Calculated properties

Ge7Si (space group P3m1), -0.75% uniaxial strain along [11-20]
functional: Tersoff (force field)
elastic strain energy: 0.566 meV atom⁻¹
σ$_{uniaxial}$ (tensile > 0): -1.076 GPa

KAgGeF$_6$ (space group F$\bar{4}$3m, No. 216)
functional: PET-MAD-S 1.6 (machine-learned potential)
VRH shear modulus G: 13.26 GPa
E$_{VRH}$: 36.45 GPa
stiffness matrix element C11: 83.26 GPa
stiffness matrix element C12: 30.91 GPa
stiffness matrix element C44: 8.10 GPa
Poisson's ratio ν$_H$ in the Hill approximation: 0.374

Fe2Co2Ni (space group I4mm)
functional: GGA-PBE
magnetic moment: 1.9 μB/atom

ZnSiSe$_3$ (space group Cm, No. 8)
functional: rVV10
minimum distance from Si to its nearest neighbors: 2.314 Å
maximum distance from Si to its first-shell neighbors: 2.535 Å

CdPbSeTe (space group R3m)
functional: LDA
remark: doubtful: it includes the strain energy of another functional's geometry
formation energy: -0.3 eV atom⁻¹

Ge$_2$Sc$_2$Te$_5$ (space group P$\bar{3}$m1, No. 164), (0001) biaxial strain, ε = +2.4%
functional: rVV10
lowest zone-centre optic mode frequency (negative when imaginary): -56.42 1/cm

V$_2$Sn$_3$S$_8$Se$_2$ (space group P3m1, No. 156), (0001) biaxial strain, ε = +1.5%
functional: PBE+D3(BJ)
a: 3.611 Å
unit-cell edge length c: 27.88 Å
density ρ: 4.603 g cm⁻³
mean NN distance: 2.529 Å
minimum distance from Sn to its nearest neighbors: 2.565 Å
maximum distance from Sn to its first-shell neighbors: 2.670 Å

TaSiC$_2$ (space group P6$_3$mc, No. 186)
functional: SevenNet-0 (machine-learned potential)
average volume per atom: 12 Å³ per atom

TiSi (space group Cmmm), +1% biaxial strain in the (010) plane, other dimensions held
functional: GGA-PBE
theoretical band gap: 0.0 eV
experimental value: unstrained TiSi (Pnma): band gap = 0 eV (metallic, no gap)

Li5Fe2Ir2O10 (space group C2)
functional: PBE+U
a: 5.129 Å
cell length b: 15.25 Å
unit-cell edge length c: 5.132 Å
lattice angle β of the conventional cell: 108.7 °

Na2TaNbO6 (space group R-3), -2% uniaxial strain along [0001]
functional: GGA-PBE
a: 5.578 Å
unit-cell edge length c: 13.45 Å
density ρ: 5.718 g cm⁻³
mean NN distance: 2.082 Å
minimum distance from Ta to its nearest neighbors: 1.992 Å
maximum distance from Ta to its first-shell neighbors: 1.992 Å

InAl$_2$GaPAs$_3$ (space group Pm, No. 6), (001)-plane biaxial strain: +1.5%, cell clamped out of plane
functional: MS2
elastic strain energy: 5.718 meV atom⁻¹
mean in-plane stress (negative in compression): 2.537 GPa

Sc$_2$InN$_3$ (space group P$\bar{3}$m1, No. 164)
functional: GGA-PBEsol
direction-averaged hole mass m$_h$ (harmonic mean): 0.405 m_e

VPtS$_2$Se$_2$ (space group P2/m, No. 10)
functional: LDA
average DOS within approximately ±0.2 eV of the Fermi level: 0.462 states/eV per atom
spin polarisation in the vicinity of the Fermi level: 69.18 %
max. atomic spin moment m$_s$: 1.168 Bohr magnetons

Ga$_3$AlPAs$_3$ (space group Pm, No. 6)
functional: GGA-PBEsol
theoretical band gap: 1.0 eV

GeBi$_2$Te$_4$, two-dimensional crystal, in-plane ε$_{xx}$ = ε$_{yy}$ = +3%
functional: r²SCAN
remark: doubtful
E$_{vac}$ − E$_{CBM}$: 5.4 eV

Sr$_2$ZnN$_2$ (space group I4/mmm, No. 139)
functional: GGA-PBE
remark: doubtful: it includes the strain energy of another functional's geometry
formation energy: -0.6 eV atom⁻¹

SrLaGaO$_4$ (space group I4mm, No. 107), uniaxial [110] strain of +2%
functional: GGA-PBEsol
average Poisson strain: -0.519 %

FeSi-type OsSi (space group P213)
functional: MACE-MPA-0 (machine-learned potential)
compression modulus: 119 GPa

zinc-blende CdTe (space group F-43m), +2.4% uniaxial strain along [111]
functional: r²SCAN
elastic strain energy: 3.061 meV atom⁻¹
σ$_{uniaxial}$ (tensile > 0): 1.257 GPa

HgZnSeTe (space group R3m, No. 160)
functional: TPSS
formation energy: -0.3 eV atom⁻¹

InS, sheet
functional: GGA-PBE
effective mass of electrons: 0.24 m_e

AlBNAs (space group P-6m2)
functional: rVV10
remark: doubtful: it relaxed to a cell whose proportions differ from the given one's by over 8%
lowest zone-centre optic mode frequency (negative when imaginary): 41.00 1/cm

Te$_2$P$_2$O$_9$ (space group Cc, No. 9)
functional: PET-OMat-S (machine-learned potential)
average volume per atom: 14 Å³ per atom
experimental value: volume = 13.21 Å³/atom (298 K, diffraction)

WMoS4 (space group P-3m1), +1% biaxial strain in the (0001) plane
functional: LDA
theoretical band gap: 0.7 eV
experimental value: unstrained WMoS4 (alloy, P63/mmc): band gap = 1.4 eV (photoluminescence at ambient conditions)

InBNAs (space group P$\bar{6}$m2, No. 187)
functional: PBE+D3(BJ)
remark: doubtful
stiffness matrix element C44: 4.66 GPa
Poisson's ratio ν$_H$ in the Hill approximation: 0.301

Co$_3$NiGe$_2$ (space group Pm, No. 6), +1.5% [100]/[010] shear strain
functional: GGA-PBEsol
mean NN distance: 2.347 Å
minimum distance from Co to its nearest neighbors: 2.319 Å
maximum distance from Co to its first-shell neighbors: 2.761 Å

cubic ZrC
functional: optB86b-vdW
average volume per atom: 13 Å³ per atom
experimental value: volume = 12.98 Å³/atom (298 K, diffraction)

HfZrO4 (space group Cmmm)
functional: GGA-PBE
relative total energy (Pmmn phase taken as zero): -11.01 meV atom⁻¹

ordered W$_{0.5}$Mo$_{0.5}$Si$_2$ (space group P2, No. 3), (001) biaxial strain, ε = -1.5%
functional: GGA-PBEsol
average volume per atom: 13 Å³ per atom

Au2CdSiSe4 (space group I-4)
functional: GGA-PBEsol
remark: doubtful
average DOS within approximately ±0.2 eV of the Fermi level: 0.017 states/eV per atom

HgCd$_3$S$_3$Se (space group P3m1, No. 156)
functional: WC
formation energy: -0.5 eV atom⁻¹